Calculated properties

AlZn$_{8}$ (R$\bar{3}$m, rhombohedral) by r2SCAN → magnetic moment 0.0 μ_B/atom
bismuth oxyfluoride (BiOF) (Pbcm, orthorhombic) by r2SCAN+D4 → theoretical density 9.30 g/cm³ [experimental value: BiOF (zavaritskite, P4/nmm): density = 9.21 g/cm³ (from X-ray cell)]
SrO (P63/mmc) by r2SCAN+rVV10 → calculated smallest direct band-gap energy E$_{g}$,dir 3.76 eV [experimental value: SrO (Fm-3m): smallest direct gap = 5.79 eV (at X, at an unstated temperature, by optical measurements, on a single crystal)]
Ag$_{2}$GeWO$_{6}$ (R3, rhombohedral) by r2SCAN → calculated band gap E$_{g}$ 1.6 eV
Co$_{2}$KAs$_{2}$ (I4/mmm, tetragonal) by r2SCAN+rVV10 → net transport spin polarization along the majority-spin direction 0.0 %, RMS Fermi velocity v$_{F}$,rms 4.60 10⁵ m/s, minimum plasma energy ħω_p over all directions 1.52 eV, bulk resistivity times mean free path, ρ$_{0λ}$ 23.0 10⁻¹⁶ Ω m², ρ$_{0λ}$ along the optimal transport axis 16.6 10⁻¹⁶ Ω m², ρ × λ (worst-case axis) 101.2 10⁻¹⁶ Ω m²
In$_{2}$AgPd$_{3}$Ti$_{2}$ (Pn$\bar{3}$m, cubic) by r2SCAN, from the optical spectrum → intraband plasma frequency 3.58 eV
Bi$_{2}$AgLa (P4/nmm, tetragonal) by r2SCAN → atomic volume 29 Å3/atom
Bi$_{2}$Mg$_{2}$Ca (P$\bar{3}$m1, trigonal) by r2SCAN+rVV10 → atomic volume 30 Å3/atom [experimental value: volume = 29.76 Å³/atom (diffraction)]